tetragonal barium magnesium bismuth fluoride BaMgBiF in P4/nmm, no. 129 by PBEsol -> V/N 26.1 Å3/atom
NbMo2Si6 in C222, -1% biaxial strain in the (001) plane by r2SCAN -> V/N 13.5 Å3/atom
hexagonal tantalum niobium vanadium nitride Ta₄NbVN₆ in P6̄, no. 174 by HSE06 -> V/N 10.9 Å3/atom
orthorhombic Al₂GaP₂Sb in Imm2, no. 44 by PBEsol -> V/N 23.0 Å3/atom
orthorhombic intermetallic Ca₂RhCuGa in Imm2, no. 44, at a pressure of 1.5 GPa by HISS -> V/N 20.5 Å3/atom
orthorhombic intermetallic Hf₃Zr in Cmmm, no. 65 by BLYP -> V/N 23.3 Å3/atom
orthorhombic zirconium tantalum nitride Zr₃TaN₄ in Pmm2, no. 25 by PBEsol -> V/N 11.4 Å3/atom
cubic beryllium oxide BeO₂ in Pa3̄, no. 205, biaxially strained by -1% in the (001) plane by rMS-RPBEl -> V/N 6.7 Å3/atom
cubic BaO₃Os, at a pressure of 12 GPa by PBEsol -> V/N 12.1 Å3/atom
BaTeSe2 in P4mm by mBEEF -> V/N 32.5 Å3/atom
tetragonal intermetallic Zr₂Co in I4/mcm, no. 140 by r2SCAN -> V/N 18.4 Å3/atom [measured: volume = 18.62 Å³/atom (diffraction)]
tetragonal intermetallic TaV₂ in I4/mmm, no. 139 by r²SCAN+SOC -> V/N 14.9 Å3/atom [measured: TaV2 (Fd-3m): volume = 15.29 Å³/atom (diffraction)]